Calculated properties

crystal, symmetry, method, volume per atom [Å3/atom], experimental value
Bi23CuAl8O48, P1, r²SCANh, 15, -
MoGaAl, Cmcm, r²SCAN+rVV10, 15, -
AgZnAuSiTe₄, I-4, r2SCAN, 30, -
Sc₂GeS₄, Pnma, r2SCAN, 21, -
Ti5Te4, I4/m, r2SCAN, 23, volume 21.65 Å³/atom (diffraction)
NaRh₅P₃, Pnma, r2SCAN, 14, -
Y₂Pt₅Ga₄, P-3m1, MS2, 18, -
CsLaTa2O7, P4/mmm, r2SCAN, 16, -
Hf₂NiSi₄SbTe, Cmmm, r2SCAN, 18, -
Nb₃V₇O₂₀, Cm, r2SCAN, 10, -
Ag₂Te₄O₁₁, Pmmn, r2SCAN, 14, -
SrAlSiN₃, Cc, r2SCAN, 12, -
Nb₂PSe₂, P2₁/m, r2SCAN, 20, -
Ba₂Sc₂O₅, P4/mmm, PBEsol, 15, -
Ba₂ZrSe₂S₂, I4/mmm, r2SCAN, 30, -
InSe₂, C2/m, r²SCAN+rVV10, 26, -
SrAu₄Zn₂, I4/mmm, r2SCAN, 19, -
Hf2Ni2Sn, P42/mnm, PBEsol, 16, -
cotunnite-type CaH2, Pnma, r2SCAN, 12, "volume 12.23 Å³/atom (293 K, diffraction)"
Ru₃Sb, P6₃/mmc, r2SCAN, 15, -
La₂Pd₁₂P₇, P-6, r²SCAN+rVV10, 16, -
Na₄Li₃Ba₈AgTe₈F₈, Pmm2, r²SCAN+rVV10, 26, -
Sr₂TiGeO₆, Fm-3m, HSE06, 11, -
CaNi₁₅Zn₂₄, P-1, r2SCAN, 13, -
Ba₂ScInTeSe₄, Cmc2₁, r²SCAN+rVV10, 30, -
Li₃Mg₂Be₂Al₃S₁₀, I-42d, r2SCAN, 19, -
Ti2Al5Si, P-4m2, r2SCAN, 15, -
ordered ZnSe₀.₁₂₅S₀.₈₇₅, Pm, r²SCAN+rVV10, 20, -
Ce4Ni3N7, Immm, r²SCAN+rVV10, 12, -
Ta4BC3, Pm-3m, r2SCAN, 11, -
Ti7Pt8InSi8, F-43m, r2SCAN, 17, -
ZnGeN₂, P3m1, HSE06, 10, ZnGeN2 (Pna21): volume 11.40 Å³/atom (diffraction)